DFT results

formula	space group	system	expt.	theory	calculated minimum direct energy gap [eV]
rutile TiO₂	P4₂/mnm	+1.2% axial strain in the [001] direction	unstrained TiO2 (rutile, P42/mnm): smallest direct gap = 3.2 eV	HSEsol	3.241
ordered SrAl₀.₂₅Ga₀.₇₅SiH	P3m1	-	-	HSE06 hybrid DFT	1.547
Tl2As2HfS6	P-3	-	-	HSE06@PBE	2.651
beta-CuCl	-	+0.8% axial strain in the [11̄00] direction	unstrained CuCl (F-43m): band gap = 3.4 eV (0 K)	r2SCANh	1.861
TaSbO₅	I4mm	-	-	r2SCAN meta-GGA	2.357
Mg₅ZnSe₆	P4/mmm	-	-	DFT-LDA	0.826
ordered CuIn₀.₅Ga₀.₅O₂	P2/m	-	-	SCAN	0.880
ZrTiO4	C2/m	+1.5% biaxial strain in the (010) plane, other dimensions held	unstrained ZrTiO4 (alloy, Pbcn): band gap = 3.65 eV (diffuse reflectance at room temperature)	r2SCAN meta-GGA	3.846
B4 MgO	-	at 6 GPa	MgO (rock salt, Fm-3m) at ambient pressure: band gap = 7.7 eV	GW (G0W0 from PBE)	5.953
HfSSe	P3m1	-	-	DFT-LDA	1.421
Mg₄CdSnO₆	P3̄m1	-	-	PBE+U	1.221
TiSn₃S₈	-	2D form	-	GLLB-SC	1.839
SnSi₆C₇	R3m	under +6.75% shear between [0001] and [11̄00]	-	GGA-PBE	2.161
SrPbTi₂O₆	P4mm	-	-	HSE03	3.301
4H-SiC	-	+1.5% biaxial strain parallel to (0001)	unstrained SiC (cubic, F-43m): smallest direct gap = 6.0 eV (300 K)	GW (G0W0 from PBE)	4.318
AlSb	-	-1.5% biaxial strain parallel to (001)	unstrained AlSb (zincblende, F-43m): smallest direct gap = 2.3 eV (0 K, at zone centre)	B3PW91	2.986